DFT results

| crystal | symmetry | case | functional | remark | result | observed |
|---|---|---|---|---|---|---|
| monoclinic ordered Ga0.5Al0.5Sb | #11 | - | r²SCAN-L | - | E_f -0.13 eV/atom | - |
| Na2CuNbS4 | I-42m | - | TASK | - | harmonic mean of the directional hole effective masses 1.857 m_e | - |
| ZrV2N3 | P4/nmm | on the lattice of ZrTi2N3 | r²SCAN+SOC | - | DOS near EF (about ±0.4 eV) 0.737 states/eV per atom | - |
| hexagonal KCuTe | #187 | - | LDA | - | volume 26.7 Å^3/atom | KCuTe (P63/mmc): volume 28.57 Å³/atom (diffraction) |
| rhombohedral CsNa2As | #166 | - | GGA-PBEsol | without LO-TO splitting | ω_max(Γ) 197 cm^-1 | - |
| tetragonal Sc3CoPt2 | #123 | - | GGA-PBEsol | - | volume 16.4 Å^3/atom | - |
| tetragonal Y4Fe4B3C | #107 | - | HSE | - | DOS near EF (about ±0.4 eV) 0.465 states/eV per atom; spin polarization near the Fermi level -2.87 %; largest local magnetic moment (spin contribution) 2.399 μB; ΔE_mix vs. P4/nmm YFeB and P4/nmm YFeC -28.58 meV per atom | - |
| monoclinic MgZn5S2Se4 | #8 | -1% axial strain in the [001] direction | r²SCAN | - | volume 22.1 Å^3/atom | - |
| orthorhombic CdPb4S5 | #71 | - | GLLB-SC | - | computed minimum direct energy gap 1.553 eV | - |
| orthorhombic ScHf3N4 | #65 | keeping the ScTi3N4 lattice | r²SCAN | - | DOS near EF (about ±0.2 eV) 0.225 states/eV per atom | - |
| CsAuF6 | R-3 | -1% biaxial strain in the (10-10) plane | GGA-PBEsol | - | lowest optical-branch frequency at the BZ center (negative for an imaginary mode) 50.74 cm^-1; mean clamped-ion dielectric constant 2.490; n_avg (long-wavelength limit, mean over directions) 1.578 | - |
| cubic ScTiFe4 | #216 | - | r²SCAN+rVV10 | doubtful | DOS near EF (about ±0.2 eV) 0.392 states/eV per atom; spin polarization near the Fermi level -15.86 %; largest local magnetic moment (spin contribution) 2.517 μB | - |
| tetragonal Pd2RhAl | #123 | - | PET-OMat-S (machine-learned potential) | - | E_f -0.51 eV/atom | - |
| HfO2 | P42/nmc | +1.5% uniaxial strain along [001] | HSE | - | mean transverse normal strain -0.135 % | - |
| InB4P4Sb | I-4 | - | PET-OMAD-S (machine-learned potential) | without LO-TO splitting | ω_max(Γ) 711 cm^-1 | - |
| ScGaTe3 | Cmc21 | - | LDA | doubtful: it includes the strain energy of another functional's geometry | E_f -0.73 eV/atom | - |